Calculated properties

Calculations on hexagonal NbB₂ (at p = 2 GPa) with PBEsol yield a dilatation ΔV/V of -0.654 %.
With PBEsol, we obtain for tetragonal YPS₄ (I4̄, tetragonal) (in the InPS₄ lattice) a mean nearest-neighbor separation of 2.145 Å and a mean distance d_avg of the 4 nearest atoms from the Y site of 2.639 Å.
Calculations on cubic VFeP (F4̄3m, cubic) with PET-OMat-S (machine-learned potential) yield a minimum optical phonon frequency ω_min at the Γ point (imaginary modes negative) of 312.9 cm-1.
With rSCAN, we obtain for rock-salt PbSe an E_f of -0.67 eV per atom. When PbSe (Fm-3m) is measured, the formation enthalpy is -99.6 kJ/mol, or -0.516 eV/atom.
Calculations on cubic LiZnP (F4̄3m, cubic) (at p = 6 GPa) with PET-OMAD-S (machine-learned potential) (remark: without LO-TO splitting) yield a top zone-centre optical mode of 419 cm-1. In experiments on LiZnP (F-43m) at ambient pressure, the highest zone-centre phonon is 363 cm⁻¹ (Raman scattering).
Calculations on rhombohedral TaVMoC₂ (R3m, rhombohedral) with r²SCAN yield a compression modulus of 280 GPa.
Calculations on AlB2-type TiB₂ (P6/mmm, hexagonal) (-1% isotropic strain within the (0001) plane) with PBEsol yield a lattice parameter a of 2.987 Å, a lattice parameter c of 3.200 Å, a density of 4.666 g/cc, a mean nearest-neighbor separation of 1.934 Å, a shortest B nearest-neighbour distance of 1.725 Å and a maximum distance from B to its first-shell neighbors of 1.725 Å. Experiment gives unstrained TiB2 (P6/mmm) a density of 4.5 g/cm³ (pore-free). Experiment gives unstrained TiB2 (hexagonal, P6/mmm) a = 3.03, c = 3.22 Å.
Calculations on rhombohedral KNO₃ (R3m, rhombohedral) (at p = 8 GPa) with GW (G0W0 from PBE) yield a calculated min. direct gap of 6.661 eV.
Calculations on rhombohedral BeZnSeTe (R3m, rhombohedral) (+3% axial strain along [0001] at fixed cross-section) with PBEsol yield a strain energy of 7.065 meV/atom and a uniaxial stress (+ tensile, − compressive) of 3.657 GPa.
With PBE+D3, we obtain for trigonal BaMg₂Sb₂ (P3̄m1, trigonal) ((0001) biaxial strain, ε_∥ = +1.6%, ε_⊥ = 0) a strain energy of 4.944 meV/atom and a mean in-plane stress σ_∥ (positive = tensile) of 1.444 GPa.
Calculations on RhCuAl4 (I422) with SevenNet-l3i5 (machine-learned potential) yield a compression modulus of 120 GPa.
Calculations on hexagonal LaZn₅ (P6/mmm, hexagonal) with PET-OMat-S (machine-learned potential) yield a cell volume per atom of 18.4 A^3/atom. Experiment gives it a volume of 18.36 Å³/atom (296 K, diffraction).
Calculations on rock-salt AgCl (Fm3̄m, cubic) with LDA yield a compression modulus of 70 GPa. As measured, it has a bulk modulus of 44.2 GPa (single crystal, 298 K, from single-crystal elastic constants).
Calculations on zinc-blende AlAs (+1% axial strain along [001] at fixed cross-section) with PBE+D3 (remark: doubtful) yield a CBM effective mass of 0.32 m_0. Experimentally, unstrained AlAs (zincblende, F-43m) has an electron mass of 0.35 m_e (300 K).
With PET-OMAD-S (machine-learned potential), we obtain for tetragonal Na₂IBr (P4/mmm, tetragonal) a cell volume per atom of 29.7 A^3/atom.
Calculations on Ti2AgAl (I4/mmm) with PBEsol yield an intraband plasma frequency ω_p (E ∥ c) of 4.042 eV, a direction-averaged ρλ of 7.704 10⁻¹⁶ Ω m², a resistivity–mean free path product in the basal plane of 6.581 10⁻¹⁶ Ω m² and a bulk resistivity × MFP, c direction of 11.69 10⁻¹⁶ Ω m².